compound & symmetry & system & functional & volume [Å3/atom] & observed \\
\hline
GeSc2Se2Te2 & Imm2 & -2% biaxial strain in the (001) plane & LDA & 23.7 & - \\
NaCl-type SrS & - & - & PBE+D3 & 27.1 & volume 27.14 Å³/atom (diffraction) \\
hexagonal Ti$_{2}$P$_{4}$Se & P$\bar{6}$m2, no. 187 & - & LDA & 21.6 & - \\
Cu & Fm-3m & - & LDA & 10.9 & volume 11.81 Å³/atom (diffraction) \\
monoclinic GaAl$_{2}$BAs$_{4}$ & Cm, no. 8 & +2.4% uniaxial strain along [100] & LDA & 20.1 & - \\
orthorhombic In$_{2}$GaSb$_{2}$P & Imm2, no. 44 & - & WC & 29.3 & - \\
rhombohedral HgCdSTe & R3m, no. 160 & - & SevenNet-0 (machine-learned potential) & 31.4 & - \\
GeSi2 & I-4m2 & - & GFN1-xTB (tight binding) & 22.7 & - \\